[GGA-PBE] AlCu [Pm-3m, no. 221]: calculated E_gap = 0.00 eV [experiment: AlCu (C2/m): band gap = 0 eV (metallic, no gap)]
[r2SCAN+rVV10] FeCoB2 [P21/m, no. 11]: calculated E_gap = 0.00 eV
[GW (G0W0@PBE)] NaAlH4 [I41/a]: calculated smallest valence-to-conduction band gap at the same k-point = 6.973 eV
[CHGNet 0.3.0 (machine-learned potential)] MgCdW2O8 [P2, no. 3]: frequency of the lowest Γ-point optical mode (negative values denote imaginary frequencies) = 71.18 cm^-1
[GGA-PBE] antiperovskite Cr3GaN [Pm-3m]: cell length a = 3.822 angstrom, density ρ = 7.131 g/cc, mean NN distance = 2.069 angstrom, shortest Ga nearest-neighbour distance = 2.702 angstrom, first-shell Ga bond distance (max.) = 2.702 angstrom [experiment: a = 3.876 Å (perovskite)]
[GGA-PBEsol] K2ZnC2O6 [R-3m, no. 166]: volume = 12.0 Å³ per atom
[GGA-PBEsol] Cr3Si-type Nb3Sb, (111) biaxial strain, ε = +1%: volume = 18.1 Å³ per atom [experiment: unstrained Nb3Sb (Pm-3n): volume = 18.24 Å³/atom (diffraction)]
[DFT-LDA] B4N3Sb [Imm2]: density of electronic states g(E) within roughly 0.2 eV on either side of the Fermi level = 0.276 states/eV per atom